Computed values

[DFT-PBE] WTiO4 (tungsten titanium oxide) (Imm2, #44), (100) surface, film 6.0 angstroms in thickness (remark: doubtful): electron work function = 3.84 eV
[DFT-PBE] ZrTi2N3 (Immm), (001) surface, 18.6 Å film: electron work function = 3.35 eV
[DFT-PBE] Pb, film with its surfaces parallel to the (001) planes, approximately 7 Å thick, with Ge on the outermost Pb sites: electron work function = 4.04 eV
[DFT-PBEsol] MgI2 (magnesium iodide), Cu at the Mg position in a sheet, 1/12 substitution: electron work function = 5.80 eV
[DFT (LDA)] 1T-NbSe2 (P-3m1, #164), 2D sheet, 1 layer thick: electron work function = 5.19 eV; vs expt.: NbSe2 (P63/mmc): work function = 5.9 eV
[DFT (LDA)] PtNi3 intermetallic (C2/c, #15), (001) surface, film 3.7 angstroms in thickness: electron work function = 5.32 eV
[DFT-PBEsol] CoFe (Cmmm), (100) surface, 6.9 Å film: electron work function = 4.18 eV
[revPBE] ScN (scandium nitride), film with its surfaces parallel to the (110) planes, approximately 10 Å thick, with Ti on the outermost Sc sites: electron work function = 3.08 eV
[DFT-PBE] Sc2V (P-6m2), (11-20) surface, 7.0 Å film: electron work function = 3.09 eV
[DFT (LDA)] HfTiN2 (hafnium titanium nitride) (P4/mmm, #123), (110) surface, film 8.8 angstroms in thickness: electron work function = 2.51 eV
[WC] CaAg (Cmcm), (001) surface, 7.0 Å film: electron work function = 3.28 eV
[DFT-r2SCAN] Hf6C5 (hafnium carbide) (C2/m, #12), (110) surface, film 9.4 angstroms in thickness: electron work function = 2.92 eV
[DFT (LDA)] HfZrSe2Te2 (P2/m, #10), 2D sheet, 1 layer thick (remark: doubtful): electron work function = 5.11 eV
[DFT-PBE] Si3CGe2 (11-20) surface (P3m1, #156), film 7.3 angstroms in thickness: electron work function = 4.65 eV
[DFT (LDA)] Zr2SiGe (100) surface (Pmn21, #31), film 9.6 angstroms in thickness: electron work function = 3.80 eV
[DFT-r2SCAN] LuAuGe (lutetium gold germanide) (P63mc, #186), (11-20) surface, film 6.5 angstroms in thickness (remark: doubtful): electron work function = 4.37 eV